r²SCAN gives NbW₃O₈ (space group C222) a density of states within about 0.4 eV of the Fermi level of 0.254 states/eV per atom.
PBE+D3(BJ) gives NbS₂Cl₂ (space group C2/m) (remark: doubtful) an electron effective mass of 1.73 m_e.
r²SCAN predicts that FeB-type titanium monosilicide (space group Pnma) has a longest distance from Si to its first shell of neighbours of 2.756 Å.
AM05 predicts that alpha-lithium nitride (+1% (0001) biaxial strain) has a volume of 11.6 Å³/atom. Measurements on unstrained Li3N (P6/mmm) find a volume of 11.36 Å³/atom (diffraction).
Vashishta (force field) predicts that orthorhombic tridymite (SiO2) (space group C2221) (-1% biaxial strain in the (001) plane) has a volume of 14.1 Å³/atom. Experimentally, unstrained SiO2 (C2221) has a volume of 15.08 Å³/atom (diffraction).
PBE predicts that matlockite-type SrFCl has a lowest optical phonon at the zone centre (negative if imaginary) of 104.0 cm⁻¹.
PBE gives hafnium oxide (space group Pbca) (+1.6% (001) biaxial strain) a mean in-plane stress, positive in tension of 6.716 GPa.
PW91 gives TaP (space group P-6m2) a density of states within about 0.2 eV of the Fermi level of 0.153 states/eV per atom and a mean Fermi velocity of 4.080 10⁵ m/s.